DFT results

formula	symmetry	case	measured	theory	remark	result
Ti2NbRu3	P4/mmm	(101) surface, 8.7 Å film	-	BEEF-vdW	-	density of states within about 0.2 eV of the Fermi level 0.789 states/eV per atom
Cs2CuAuBr6	I4/mmm, no. 139	(100) surface plane, 11.3 Å thick layer	-	HISS+SOC	-	electron affinity 4.9 eV
GaAl2As3	Cmc2_1, no. 36	neutral Ga-site vacancy, 72-atom simulation cell, with respect to the elemental phases	-	r²SCAN	-	formation energy 4.1 eV
Zr4NS	I4_1md, no. 109	-	-	DFT-LDA	doubtful: it includes the strain energy of another functional's geometry	formation energy -1.4 eV/atom
Cs2TaI6	Fm-3m, no. 225	(111) surface plane, 13.1 Å thick layer	-	optPBE-vdW	-	density of states within about 0.2 eV of the Fermi level 1.168 states/eV per atom
double perovskite Sc2MnNiO6	-	(010) surface plane, 5.3 Å thick layer	-	PBEsol+U	not the ground state	magnetic moment 0.5 μB/atom
Fr2Pd3Te4	Fmmm, no. 69	(110) surface plane, 6.0 Å thick layer	-	r²SCAN	-	mean distance to the nearest neighbour 2.874 Å; distance between the film's outermost nuclei 4.431 Å; shortest distance between two atoms 2.509 Å
Zr2RuZn	P4/mmm, no. 123	(110) surface plane, 4.6 Å thick layer	-	GGA-PBEsol	-	work function 3.9 eV
In7P4As3	Cm, no. 8	-	-	SCAN	doubtful: it includes the strain energy of another functional's geometry	formation energy -0.3 eV/atom
Ge3C2	I-4m2, no. 119	neutral C-site vacancy (site 1 of 2), 50-site supercell, μ_Ge at the Ge-rich limit	-	HSE	doubtful: it includes the strain energy of another functional's geometry	formation energy 3.6 eV
RbK3Cl8	P1, no. 1	-	-	GGA-PBEsol	-	calculated band gap 2.7 eV
Co2Ni2GeSi3	Fmm2, no. 42	(110) surface plane, 4.4 Å thick layer	-	r²SCAN	doubtful	work function 4.9 eV
Hf2ZnC	R-3m, no. 166	(11-20) surface plane, 9.7 Å thick layer	-	SG4	doubtful: it includes the strain energy of another functional's geometry	surface energy 2.5 J/m2
cubic Hf3N4	I-43d, no. 220	Mn-for-Hf substitution, with 8.33% manganese	undoped Hf3N4 (I-43d): band gap = 1.8 eV (at an unstated temperature, by x-ray absorption and emission)	DSH	doubtful: the moment doesn't fit the electron count, so bands are partly filled on this k-mesh	calculated widest gap near the Fermi level 0.217 eV; calculated gap between filled and empty levels 0.000 eV; net spin moment of the cell 3.75 μB; largest spin moment on one atom 4.036 μB
CaCo2BP	I4mm	Pd substituting for Co, 1 in 10	-	optB88-vdW	doubtful: it includes the strain energy of another functional's geometry	substitution energy 0.7 eV
Cd3Se2Te	Imm2, no. 44	(010) surface plane, 13.2 Å thick layer	-	DFT-LDA	-	calculated smallest direct gap 0.873 eV